Simulation summary

- FeCoNi$_{2}$ in I-4, tetragonal: r2SCAN meta-GGA volume 11 Å3/atom
- BeClF in I-4, tetragonal: r2SCAN0 volume 18 Å3/atom
- zinc metavanadate (ZnV$_{2}$O$_{6}$) in P-1, triclinic: r2SCAN meta-GGA volume 24 Å3/atom [expt.: ZnV2O6 (C2): volume 11.07 Å³/atom (diffraction)]
- Rb2Mn7S8 in C222: GGA-PBE volume 23 Å3/atom
- RaNd$_{2}$FeO$_{5}$ in I4/mcm, tetragonal: r2SCAN+U volume 15 Å3/atom
- sodium orthophosphate (Na$_{3}$PO$_{4}$) in I-42m, tetragonal: r2SCAN meta-GGA volume 13 Å3/atom
- Co$_{2}$NbGe in Fm-3m, cubic: r2SCAN meta-GGA volume 13 Å3/atom
- Na$_{2}$Sn$_{2}$Te$_{3}$ in I2$_{1}$3, cubic: r2SCAN+rVV10 volume 30 Å3/atom
- MnWCl$_{5}$ in P-6, hexagonal: r2SCAN+U volume 31 Å3/atom
- Rb2CrO3 in C2/m: r2SCAN+U volume 19 Å3/atom
- platinum dibismuthide (PtBi$_{2}$) in P-3m1, trigonal: r2SCAN+rVV10 volume 27 Å3/atom [expt.: PtBi2 (Pa-3): volume 25.09 Å³/atom (diffraction)]
- W$_{3}$Al in Pm-3n, cubic: GGA-PBE volume 16 Å3/atom
- K$_{3}$CdTl$_{12}$ in Fm-3, cubic: r2SCAN+rVV10 volume 32 Å3/atom
- Lu$_{2}$InH in I-4m2, tetragonal: GGA-PBE volume 20 Å3/atom
- CrTcF6 in I4/mmm: r2SCAN+U volume 16 Å3/atom
- SbPCl$_{10}$ in P4/n, tetragonal: r2SCAN+D4 volume 28 Å3/atom
- RhOF in Pmmn, orthorhombic: r2SCAN+rVV10 volume 11 Å3/atom
- RbIO4 in I41/a: r2SCAN+rVV10 volume 18 Å3/atom [expt.: volume 19.04 Å³/atom (diffraction)]
- Na2Ca2ThO5 in C2/m: r2SCAN meta-GGA volume 14 Å3/atom
- SrMnO4 in Pnma: r2SCAN meta-GGA volume 15 Å3/atom
- potassium tin tribromide (KSnBr$_{3}$) in Pnma, orthorhombic: HSEsol volume 32 Å3/atom
- CsK$_{2}$P in P-3m1, trigonal: r2SCAN meta-GGA volume 38 Å3/atom
- Ca2Co4GaSi3 in P4mm: r2SCAN meta-GGA volume 15 Å3/atom
- jervisite (NaScSi$_{2}$O$_{6}$): r2SCAN meta-GGA volume 11 Å3/atom [expt.: volume 11.38 Å³/atom (diffraction)]